DFT results

SbSAt [P21/m] by DFT (r2SCAN) -> cell volume per atom 37 Å^3/atom
HfV$_2$C$_2$ [R$\bar{3}$m] by DFT (PBEsol) -> cell volume per atom 11 Å^3/atom
WTiRuNi [Pmmm] by SCAN -> cell volume per atom 14 Å^3/atom
body-centered tetragonal indium, uniaxially strained by -1% along [001] by PBEsol+D3(BJ) -> cell volume per atom 24 Å^3/atom; vs experiment: unstrained In (I4/mmm): volume = 26.14 Å³/atom (diffraction)
Cu$_3$Ga$_2$Al [P4/mmm] by hybrid DFT (HSE06) -> cell volume per atom 14 Å^3/atom
SrAg2GaAl [Imm2] by DFT (PBEsol) -> cell volume per atom 21 Å^3/atom
NaIn$_2$SbTe$_2$ [I$\bar{4}$m2] by TM -> cell volume per atom 37 Å^3/atom
BaSrScNbO$_6$ [Cm] by DFT (PBEsol) -> cell volume per atom 13 Å^3/atom